Ti5Co7 (P-3m1) by r²SCAN (remark: doubtful) → atomic volume 13 A^3/atom
ordered AlAs0.5Sb0.5(010) slab (Pmc21), 21.7 Å slab by GGA-PBEsol → ionization potential 4.8 eV
Li3LaNb4O12 (Im-3), substitutional Ag impurity at the Li site (Ag_Li), 1 out of 6 by r²SCAN → electronic density of states near the Fermi level (within about 0.4 eV) 0.200 states/eV per atom
ZrIn3, (100) surface slab, with a thickness of about 11 Å by GGA-PBEsol → electronic density of states near the Fermi level (within about 0.2 eV) 0.741 states/eV per atom
ScOCl (Pmmn) by HISS (remark: doubtful) → CBM effective mass 1.19 m0
Ba2SrCaTe4 (P2/m), substitutional As impurity at the Te site (As_Te) (next to 3 Ba, 2 Ca and 1 Sr), dopant: As, 6.25% by r²SCAN → total spin magnetic moment of the cell 1 μB, largest local magnetic moment (spin contribution) 0.601 μB
Pt2Cu (Cmcm), (100) surface, 3.8 Å film by GGA-PBEsol → work function 5.3 eV
CaAl2Te4 (P4/nbm), (100) surface, 8.0 Å film by GAM → electron affinity (EA) 3.7 eV
KAuC2(110) slab (P4/mmm), 14.9 Å slab by GGA-PBEsol → specific surface energy 0.1 J/m^2
AlBN2 (P-4m2), (100) surface, 12.6 Å film by HSE → computed energy band gap 3.6 eV
Ta3Mo2Rh, (010) film, about 13 Å thick ({110} on the underlying cubic axes), with Cr for the outermost Mo by GGA-PBEsol → average nearest-neighbor distance 2.650 Å, thickness t measured between outermost atomic centres 10.98 Å, separation between a replacement atom and the closest atom in the rest of the thin film 2.540 Å
Y3RhPd2In2Sn (Amm2) by HSE12s → electronic density of states near the Fermi level (within about 0.2 eV) 0.557 states/eV per atom
Si4C3Ge (Pmn21), (010) surface, 11.5 Å film by DFT-LDA (remark: doubtful: it includes the strain energy of another functional's geometry) → specific surface energy 1.5 J/m^2
K3Ag2F7 (Ccce), neutral Ag vacancy (V_Ag), supercell of 24 atoms by MS-B86bl → electronic density of states near the Fermi level (within about 0.4 eV) 0.357 states/eV per atom
A15 Nb3Sn (Pm-3n) by r2SCAN+rVV10 → ΔEf -0.2 eV/atom; vs measured: NbSn0.3333 (alloy, Pm-3n): formation enthalpy = -21.59 kJ/mol (298 K, Knudsen effusion mass spectrometry at high temperature)
Co5Ga3Sn2 (P21/m), neutral Co-on-Sn antisite defect (Co_Sn) (11-fold site), 40-atom supercell, elemental reference states by GGA-PBEsol (remark: doubtful: it relaxed to a cell whose proportions differ from the given one's by over 8%) → ΔEf 1.1 eV
PdSnS (Pca21), (010) surface, 18.3 Å film by GGA-PBEsol → specific surface energy 1.1 J/m^2
Zn2Ga (I4/mmm) by GGA-PBEsol → electronic density of states near the Fermi level (within about 0.4 eV) 0.266 states/eV per atom
Hf10Pd5Pt (Cmmm), dopants on nearby sites by GGA-PBEsol → electronic density of states near the Fermi level (within about 0.4 eV) 0.759 states/eV per atom, defect–defect interaction energy (negative if attractive) 0.059 eV
GaAlSeS (P-3m1), sheet, 2 layers by HSE06+D3 → ionization potential 6.7 eV
WRu2Al (P4/mmm) by r2SCAN+rVV10 → electronic density of states near the Fermi level (within about 0.2 eV) 0.521 states/eV per atom, avg. Fermi velocity vF 5.213 10⁵ m/s
Ag3Al(001) slab (C2/c), 4.7 Å slab by GGA-PBEsol → specific surface energy 1.0 J/m^2
Ag4TiSe4 (I-4) by GGA-PBEsol → cell length a 6.080 Å, c lattice constant 11.61 Å
SnGe6Si9 (Pm), Pb substituting for Si (site 1 of 9), 1 in 18 by HSE (remark: doubtful: it includes the strain energy of another functional's geometry) → substitution energy 1.0 eV
YZrZn2 (P4/mmm) by r²SCAN → electronic density of states near the Fermi level (within about 0.2 eV) 0.736 states/eV per atom, avg. Fermi velocity vF 2.598 10⁵ m/s
V4CrIr5 (P4/mmm) by GGA-PBEsol → atomic volume 13 A^3/atom
SnTeS4, neutral Sn vacancy in a sheet, 36-atom cell, from the pure elements by GGA-PBEsol → ΔEf 4.9 eV
SnPtGe(110) slab (F-43m), 4.4 Å slab by r²SCAN → electronic density of states near the Fermi level (within about 0.2 eV) 0.408 states/eV per atom
Sr3LaPd4 (P4/mmm) by r²SCAN → cell length a 3.710 Å, c lattice constant 14.78 Å
TiPt2(010) slab (Immm), 9.4 Å slab by r2SCAN+SOC (remark: doubtful: it includes the strain energy of another functional's geometry) → specific surface energy 2.7 J/m^2
CuAl3(11-20) slab (R-3m), 4.2 Å slab by optB86b-vdW → electronic density of states near the Fermi level (within about 0.2 eV) 0.424 states/eV per atom
Ru2CoNi2Al5 (P4mm), neutral Co vacancy (V_Co), supercell of 40 atoms by r²SCAN → average outward displacement of the defect's nearest neighbors -0.008 Å, maximum displacement of a host atom from its unrelaxed position 0.034 Å